Crystal & Symmetry & System & expt. & Functional & Remark & Result \\
\hline
hexagonal erbium disilicide & - & - & - & DFT-LDA & - & net magnetization 0.8 μB per atom \\
ZrTiO4 & I-4m2 & +2% biaxial strain in the (001) plane & unstrained ZrTiO4 (alloy, Pbcn): band gap 3.65 eV (diffuse reflectance at room temperature) & GW (G0W0@PBE) & - & calculated E$_g$ 3.5 eV \\
calcite-type gallium borate & - & - & - & PET-OMat-S (machine-learned potential) & - & Hill shear modulus 96.30 GPa; Young's modulus (Voigt–Reuss–Hill average) 244.6 GPa; single-crystal elastic constant C11 400.1 GPa; single-crystal elastic constant C12 141.4 GPa; single-crystal elastic constant C13 81.60 GPa; single-crystal elastic constant C33 248.7 GPa \\
VHfS$_4$ & - & ultrathin sheet & - & DFT (PBE) & - & electronic density of states near the Fermi level (within about 0.2 eV) 0.490 states/eV per atom; spin polarization near E$_F$ 95.41 %; maximum atom-resolved spin moment 1.035 Bohr magnetons \\
NiCoSi$_4$ & R$\bar{3}$m, No. 166 & - & - & DFT (PBE) & - & electronic density of states near the Fermi level (within about 0.4 eV) 0.217 states/eV per atom \\
InMo3 & Fm-3m & - & - & DFT-LDA & doubtful: it includes the strain energy of another functional's geometry & heat of formation 0.4 eV/atom \\
wurtzite cadmium sulfide & - & (0001) in-plane biaxial strain of +1.6%, no out-of-plane cell relaxation & unstrained CdS (P63mc): electronic permittivity 5.24; unstrained CdS (wurtzite, P63mc): refractive index 2.529 & DFT (PBE) & doubtful & ⟨ε$_∞$⟩ 6.199; n$_{avg}$ (long-wavelength limit, mean over directions) 2.490 \\
Hf$_2$PbCaO$_6$ & Pmm2, No. 25 & - & - & MACE-MPA-0 (machine-learned potential) & - & V/N 14 A^3/atom \\